First-principles data

CuNbO<sub>3</sub> (R-3) | PBE+D2 (remark: doubtful: it includes the strain energy of another functional's geometry) | E − E(R-3c) 47.52 meV atom⁻¹
Mn<sub>2</sub>PI (P-6m2) | PW91 (remark: not the ground state) | mean density of states in a window of roughly ±0.2 eV centred on E<sub>F</sub> 0.588 states/eV per atom | Fermi velocity averaged over the Fermi surface 2.939 10⁵ m/s | spin polarisation in the vicinity of the Fermi level 20.88 % | maximum local spin moment 3.937 Bohr magnetons
cubic strontium titanium oxide (Pm-3m), under biaxial strain of -1% in the (001) plane | GGA-PBE | cell volume per atom 12.1 Å^3/atom; vs measured: unstrained SrTiO3 (Pm-3m): volume 11.91 Å³/atom (diffraction)
delafossite AgAlO2 (R-3m), -2.4% uniaxial strain along [0001] | GLLB-SC | calculated lowest direct bandgap 4.374 eV
ordered InTe<sub>0.5</sub>Se<sub>0.5</sub>, 2D sheet | r²SCAN+D3(BJ) | effective mass of electrons 0.19 m₀
ordered Ga<sub>0.5</sub>Al<sub>0.5</sub>BP<sub>2</sub> (Pmm2) | rVV10 | density ρ 2.482 g/cm3 | mean nearest-neighbour (NN) spacing 1.971 Å | unit-cell edge length a 3.513 Å | unit-cell parameter b 7.286 Å | c lattice constant 6.333 Å | mean distance between the P site and its first-shell neighbors 1.924 Å
HfNb<sub>2</sub>N<sub>3</sub> (P4/mmm), pressurized to 6 GPa | WC | mean density of states in a window of roughly ±0.4 eV centred on E<sub>F</sub> 0.438 states/eV per atom
MoSTe (Pm) | rev-vdW-DF2 | unit-cell edge length a 5.766 Å | unit-cell parameter b 3.346 Å | c lattice constant 13.54 Å | density ρ 6.500 g/cm3 | mean nearest-neighbour (NN) spacing 2.517 Å | lattice angle β of the conventional cell 90.01 deg
L12 AuCu<sub>3</sub> (Pm-3m), shear strain of +1.5% between the [110] and [001] directions | GGA-PBE | mean density of states in a window of roughly ±0.2 eV centred on E<sub>F</sub> 0.283 states/eV per atom | Fermi velocity averaged over the Fermi surface 8.350 10⁵ m/s | energy difference ΔE with respect to the unstrained lattice 0.681 meV atom⁻¹ | shear stress 1.154 GPa
Al2Te3 (R3) | GGA-PBEsol | unit-cell edge length a 7.194 Å | c lattice constant 20.72 Å | density ρ 4.686 g/cm3 | mean nearest-neighbour (NN) spacing 2.584 Å; vs measured: Al2Te3 (phase not stated): density 4.54 g/cm³
ZrTi<sub>2</sub>SiO<sub>8</sub> (P-1) | GGA-PBE | E<sub>f</sub> -2.95 eV atom⁻¹
La<sub>4</sub>CuCrO<sub>8</sub> (P4/mmm) | PBE+U | unit-cell edge length a 4.053 Å | c lattice constant 12.61 Å
SrTiPt<sub>2</sub>Ga<sub>2</sub> (Imm2) | PET-OMAD-S (machine-learned potential) | isotropic shear modulus μ (Hill approximation) 36.46 GPa | E<sub>Hill</sub> 96.98 GPa | Voigt-Reuss-Hill Poisson ratio ν<sub>VRH</sub> 0.330 | polycrystalline longitudinal sound velocity 3.855 km/s | transverse wave speed c<sub>T</sub> in a polycrystalline solid 1.942 km/s | θ<sub>D</sub> from elastic constants 242.8 K
Co<sub>21</sub>Ga<sub>2</sub>C<sub>6</sub> (Fm-3m) | GGA-PBE | unit-cell edge length a 10.33 Å
ordered Sn<sub>0.5</sub>Ge<sub>0.25</sub>Si<sub>0.25</sub>O<sub>2</sub> (Cmmm) | GGA-PBE | longest Sn–neighbour distance in the first coordination sphere 2.108 Å
Cd3In2GeO8 (Cm), -3% uniaxial strain along [100], other dimensions held | DFT-LDA | hole conductivity effective mass (directional harmonic mean) 3.503 m₀ | tension-positive uniaxial stress -7.755 GPa